DFT results

Crystal & Symmetry & Case & measured & Method & Remark & Result \\
\hline
zinc-blende HgSe & F-43m & - & band gap = 0.0 eV (zero-gap material) & HSEsol & - & theoretical E_gap 0.00 eV \\
Er5Tl3 & I4/mcm & (100) surface & - & r2SCAN+rVV10 & - & work function φ 3.43 eV \\
BaLa2MgO5 & Immm & - & - & DD-RSH-CAM with spin-orbit coupling & - & theoretical energy by which the lowest direct gap exceeds the band gap with the DD-RSH-CAM functional 0.21 eV \\
CuMg26Se27 & Fm-3m & - & - & r²SCAN & - & heat of formation -1.40 eV atom⁻¹ \\
ZrMo2O8 & C2/m & molybdenum antisite on the zirconium site (MoZr) & - & the study of a defect (r2SCAN+rVV10, against HSE06's band edges) & - & ΔEf of the defect at midgap under optimal growth conditions for its formation -0.29 eV \\
RbCrSe2 & R3m & - & - & r2SCAN+rVV10 & the magnetic order is undecided & total magnetic moment per atom 0.75 μ_B/atom \\
cubic SrTiO3 & Pm-3m & (100) surface & - & r2SCAN+U+rVV10 & - & surface formation energy 1.46 J m-2 \\
(201) MnPd5Si surface & P4/mmm & - & - & r²SCAN & - & surface formation energy 1.71 J m-2 \\
YZr2Sn & Cmcm & - & - & r2SCAN+rVV10 & - & density 6.36 g/cc; energy relative to the most stable decomposition products -10 meV atom⁻¹; cohesion energy 5.50 eV atom⁻¹; density of states at the Fermi level 0.50 per eV per atom \\
(112) RaPtSi3 surface & I4mm & - & - & r²SCAN & - & surface formation energy 0.71 J m-2 \\
SrCrF4 & I4/mcm & - & - & a search for hops corrected in HSE06 (with a learned potential, which alone relaxed some or all structures) & here with no correction for the supercell's size & F vacancy migration barrier along the lowest-energy path (HSE06) 0.243 eV \\
(210) PdSbTe surface & P213 & - & - & r²SCAN & - & surface formation energy 0.58 J m-2 \\
ScWB3 & Cmcm & - & - & r²SCAN & - & heat of formation -0.73 eV atom⁻¹ \\
SrWO4 & P21/c & - & SrWO4 (scheelite, I41/a): bulk modulus = 63 GPa (powder, ADXRD in diamond-anvil cell) & r²SCAN & - & bulk modulus K 67 GPa \\
CuZnAuSiTeSe2S & P21 & - & - & HSE06 & - & theoretical E_gap 1.94 eV \\
CuPtS2 & C2/m & neutral Cu vacancy & - & r²SCAN & - & ΔM_tot per vacancy 0.00 μ_B \\